Calculations on MgScPdNi (F-43m) with HISS yield a calculated band gap of 0.00 eV.

Calculations on Mg5ZnO6 (P-4m2) (at 1.5 GPa) with DFT-HSE06 yield a calculated band gap of 3.95 eV.

With DFT-PBEsol, we obtain for LiHSe (Cc) (+1.6% uniaxial strain along [001]) a calculated band gap of 2.65 eV.

With PBEsol+DMFT, we obtain for NbRu2Fe (I4/mmm) a calculated band gap of 0.00 eV.

With HSEsol, we obtain for GaAl5N3P3 (P3m1) a calculated band gap of 0.16 eV.

With DFT-HSE06, we obtain for ZrIrSb (F-43m) (-1.2% biaxial strain in the (001) plane) a calculated band gap of 2.06 eV. Experimentally, unstrained ZrIrSb (F-43m) has an optical gap of 1.9 eV (diffuse reflectance).

Calculations on VAu4 (I4/mmm) with PBEsol+DMFT yield a calculated band gap of 0.00 eV.

With DFT-HSE06, we obtain for Ge3Si5 (R3m) (lattice fixed to that of Sn3Si5) a calculated band gap of 0.81 eV.

With DFT-PBEsol, we obtain for WMoO4 (Cmmm) (-2.25% uniaxial strain along [001]) a calculated band gap of 0.00 eV.

With DSH, we obtain for B3 BeS (-2% biaxial strain parallel to (110)) a calculated band gap of 4.35 eV. Measurements on unstrained BeS (F-43m) find a band gap of 5.5 eV.

With HISS, we obtain for Al3GaN2As2 (Amm2) a calculated band gap of 0.00 eV.

Calculations on β-KrF2 (P42/mnm) (at 2 gigapascals) with DD-PBE0 yield a calculated band gap of 6.71 eV.

Calculations on MgSF (C2/m) with DFT-HSE06 yield a calculated band gap of 1.45 eV.

With DFT-HSE06, we obtain for Cu2ZrP2 (P-3m1) (uniaxial [0001] strain of +3%) a calculated band gap of 0.00 eV.

Calculations on In2SnTe (I-42d) with DFT-PBEsol yield a calculated band gap of 0.00 eV.

Calculations on Lu2O2Te (P-3m1) with DFT-HSE06 yield a calculated band gap of 1.04 eV.